With PET-MAD-S 1.6 (machine-learned potential), we obtain for ferroelectric orthorhombic HfO₂ a directionally averaged lattice thermal conductivity κ_L at 300 K of 11.36 W/(m·K) and an isotopically pure lattice thermal conductivity κ_pure at 300 K, averaged over x, y and z of 11.40 W/(m·K). As measured, HfO2 (phase not stated) has a thermal conductivity of 1.7 W/(m K) (298 K, typical insulator ceramic, specific gravity 9.0).
Calculations on LiNbO2 [P63/mmc] with r²SCAN yield a directionally averaged lattice thermal conductivity κ_L at 300 K of 23.18 W/(m·K), a κ_L perpendicular to c at 300 K of 31.57 W/(m·K), a phonon thermal conductivity along the c-axis at 300 K of 6.414 W/(m·K) and an isotopically pure lattice thermal conductivity κ_pure at 300 K, averaged over x, y and z of 23.60 W/(m·K).
With PET-OMat-S (machine-learned potential), we obtain for rhombohedral CdCN₂ [R3̄m] a directionally averaged lattice thermal conductivity κ_L at 300 K of 4.353 W/(m·K), a κ_L perpendicular to c at 300 K of 3.723 W/(m·K), a phonon thermal conductivity along the c-axis at 300 K of 5.612 W/(m·K) and an isotopically pure lattice thermal conductivity κ_pure at 300 K, averaged over x, y and z of 4.374 W/(m·K).
With PET-MAD-S 1.6 (machine-learned potential), we obtain for MgZnO2 [C2/m] (at 5 GPa) a directionally averaged lattice thermal conductivity κ_L at 300 K of 11.18 W/(m·K) and an isotopically pure lattice thermal conductivity κ_pure at 300 K, averaged over x, y and z of 11.42 W/(m·K).
Calculations on tetragonal Zn₂MgS₂Se [I4̄m2] with r²SCAN yield a directionally averaged lattice thermal conductivity κ_L at 300 K of 12.29 W/(m·K), a κ_L perpendicular to c at 300 K of 13.79 W/(m·K) and an isotopically pure lattice thermal conductivity κ_pure at 300 K, averaged over x, y and z of 12.73 W/(m·K).
Calculations on Mg5ZnO6 [R32] (+0.5% biaxial strain in the (0001) plane) with PET-OMat-S (machine-learned potential) yield a directionally averaged lattice thermal conductivity κ_L at 300 K of 20.70 W/(m·K), a κ_L perpendicular to c at 300 K of 15.02 W/(m·K), a phonon thermal conductivity along the c-axis at 300 K of 32.07 W/(m·K) and an isotopically pure lattice thermal conductivity κ_pure at 300 K, averaged over x, y and z of 21.29 W/(m·K).
Calculations on half-Heusler NiLuSb [F4̄3m] (P = 12 GPa) with PET-OMAD-S (machine-learned potential) yield a directionally averaged lattice thermal conductivity κ_L at 300 K of 14.66 W/(m·K) and an isotopically pure lattice thermal conductivity κ_pure at 300 K, averaged over x, y and z of 14.77 W/(m·K). Measurements on NiLuSb (F-43m) at ambient pressure find a thermal conductivity of 5.9 W/(m K) (polycrystal, 300 K, less the electrons' part, laser flash).
With PET-OMat-S (machine-learned potential), we obtain for tetragonal ZrHfBa₂O₆ [P4/mmm] a directionally averaged lattice thermal conductivity κ_L at 300 K of 5.882 W/(m·K), a κ_L perpendicular to c at 300 K of 5.605 W/(m·K), a phonon thermal conductivity along the c-axis at 300 K of 6.436 W/(m·K) and an isotopically pure lattice thermal conductivity κ_pure at 300 K, averaged over x, y and z of 5.908 W/(m·K).
Calculations on cubic LuN [F4̄3m] with GGA-PBEsol yield a directionally averaged lattice thermal conductivity κ_L at 300 K of 76.72 W/(m·K) and an isotopically pure lattice thermal conductivity κ_pure at 300 K, averaged over x, y and z of 76.78 W/(m·K).
With r²SCAN, we obtain for LaSi2TaO8 [I-4m2] (remark: doubtful) a directionally averaged lattice thermal conductivity κ_L at 300 K of 3.871 W/(m·K), a κ_L perpendicular to c at 300 K of 3.714 W/(m·K), a phonon thermal conductivity along the c-axis at 300 K of 4.185 W/(m·K) and an isotopically pure lattice thermal conductivity κ_pure at 300 K, averaged over x, y and z of 3.875 W/(m·K).
Calculations on cubic RuZrLiAs [F4̄3m] with r²SCAN yield a directionally averaged lattice thermal conductivity κ_L at 300 K of 14.30 W/(m·K) and an isotopically pure lattice thermal conductivity κ_pure at 300 K, averaged over x, y and z of 15.14 W/(m·K).
Calculations on wurtzite ZnO [P6₃mc] with PET-MAD-S 1.6 (machine-learned potential) yield a directionally averaged lattice thermal conductivity κ_L at 300 K of 53.07 W/(m·K), a κ_L perpendicular to c at 300 K of 49.77 W/(m·K), a phonon thermal conductivity along the c-axis at 300 K of 59.67 W/(m·K) and an isotopically pure lattice thermal conductivity κ_pure at 300 K, averaged over x, y and z of 59.45 W/(m·K). Experiment gives it a thermal conductivity of 60 W/(m K) (300 K), a thermal conductivity of 60 W/(m K) (wurtzite, in the basal plane) and a thermal conductivity of 54 W/(m K) (single crystal, along c, 300 K).
With PET-OMat-S (machine-learned potential), we obtain for rhombohedral HgMgTe₂ [R3m] a directionally averaged lattice thermal conductivity κ_L at 300 K of 2.051 W/(m·K), a κ_L perpendicular to c at 300 K of 2.222 W/(m·K), a phonon thermal conductivity along the c-axis at 300 K of 1.711 W/(m·K) and an isotopically pure lattice thermal conductivity κ_pure at 300 K, averaged over x, y and z of 2.067 W/(m·K).
Calculations on CaMg2Sb2 [P-3m1] (+2% biaxial strain in the (0001) plane) with PET-OMat-S (machine-learned potential) yield a directionally averaged lattice thermal conductivity κ_L at 300 K of 3.534 W/(m·K), a κ_L perpendicular to c at 300 K of 3.640 W/(m·K), a phonon thermal conductivity along the c-axis at 300 K of 3.322 W/(m·K) and an isotopically pure lattice thermal conductivity κ_pure at 300 K, averaged over x, y and z of 3.566 W/(m·K). Experiment gives unstrained CaMg2Sb2 (P-3m1) a thermal conductivity of 4.55 W/(m K) (polycrystal, 295 K, laser flash).
Calculations on rock-salt SrS [Fm3̄m] with PET-OMat-S+D3(BJ) (machine-learned potential) yield a directionally averaged lattice thermal conductivity κ_L at 300 K of 13.50 W/(m·K) and an isotopically pure lattice thermal conductivity κ_pure at 300 K, averaged over x, y and z of 13.62 W/(m·K).
With PET-OMat-S (machine-learned potential), we obtain for tetragonal BeLiAs [P4/nmm] a directionally averaged lattice thermal conductivity κ_L at 300 K of 7.932 W/(m·K), a κ_L perpendicular to c at 300 K of 9.751 W/(m·K), a phonon thermal conductivity along the c-axis at 300 K of 4.292 W/(m·K) and an isotopically pure lattice thermal conductivity κ_pure at 300 K, averaged over x, y and z of 7.946 W/(m·K).